| compound | symmetry | method | energy of formation [eV/atom] | experiment |
|---|---|---|---|---|
| LiSn | P2/m, no. 10 | r²SCAN | -0.3 | LiSn (ζ): formation enthalpy = -70.2 kJ/mol |
| SrCuAs | P6_3/mmc, no. 194 | r²SCAN+rVV10 | -0.9 | - |
| Cs2SiCl6 | Fm-3m, no. 225 | r²SCAN+rVV10 | -1.9 | - |
| YGa | Cmcm, no. 63 | r²SCAN+rVV10 | -0.8 | formation enthalpy = -140 kJ/mol (powder, high-temperature direct synthesis calorimetry) |
| Bi3TeCl7 | P3m1, no. 156 | HSE06+D3 | -0.9 | - |
| PdCuBe | P4/mmm, no. 123 | r²SCAN | -0.3 | - |
| NaTl2PO4 | P2_1/m, no. 11 | r²SCAN | -1.9 | - |
| Au2GaAl3 | R3m, no. 160 | r²SCAN | -0.4 | - |